First-principles data

| crystal | symmetry | system | method | remark | result | measured |
|---|---|---|---|---|---|---|
| cubic Ta2C (ditantalum carbide) | Fd-3m, no. 227 | (001) face, slab thickness = 8.8 Å | optB88-vdW | - | work function φ 4.30 eV | - |
| orthorhombic HfZr5Au2Ag | Fmm2, no. 42 | - | SevenNet-0 (machine-learned potential) | - | lowest zone-centre optic mode frequency (negative when imaginary) 42.45 cm^-1 | - |
| Sb2AsS2 | C2/m | neutral Sb-on-As antisite, 30-atom cell | optB88-vdW | doubtful: the average over energy may be far from the value at the Fermi level itself, and can even change the other way | DOS within ~0.4 eV of EF 0.031 states/eV per atom | - |
| trigonal Al5InN6 | P31m, no. 157 | - | PBE | doubtful: it includes the strain energy of another functional's geometry | mixing enthalpy with respect to P63mc AlN and P63mc InN 23.39 meV/atom | - |
| monoclinic HfPtS4 | P2/m, no. 10 | freestanding sheet, 1 layer thick | PBEsol | doubtful: the cells may differ in a second way, such as a distortion that only some of them made, so their differences needn't come from the stated change | IP 6.00 eV | - |
| γ-copper monochloride (110) surface | - | slab thickness = 9.4 Å | r2SCAN | - | electron affinity (EA) 3.87 eV | - |
| rhombohedral Li2PNO6 | R32, no. 155 | - | r2SCAN | doubtful: it includes the strain energy of another functional's geometry | formation energy -1.59 eV/atom | - |
| orthorhombic Fe2PtNi (110) surface | Pmmm, no. 47 | slab thickness = 6.4 Å | PBE | - | DOS within ~0.2 eV of EF 0.889 states/eV per atom; spin polarisation in the vicinity of the Fermi level -68.38 %; largest on-site spin moment 2.956 μ_B | - |
| α-quartz GeO2 | P3221 | (0001) surface, 9.6 Å film | PBE | - | calculated bandgap 3.44 eV | bulk GeO2 (hexagonal, quartz type, P3121): band gap 6.6 eV |
| B1 cadmium monoxide (001) surface | - | slab thickness = 4.7 Å | optB86b-vdW | - | work function φ 5.10 eV | - |
| monoclinic InGa3Al2As5N | Cm, no. 8 | - | SevenNet-0 (machine-learned potential) | - | highest zone-center phonon frequency of the computed cell 413.4 cm^-1; mixing enthalpy with respect to Cm InGa3Al2N6 and Cm InGa3Al2As6 172.3 meV/atom | - |
| tetragonal CuGaSe2 (CGSe) | P-4m2, no. 115 | - | r²SCAN+rVV10 | - | volume 21.5 Å^3/atom | CuGaSe2 (I-42d): volume 21.76 Å³/atom (293 K, diffraction) |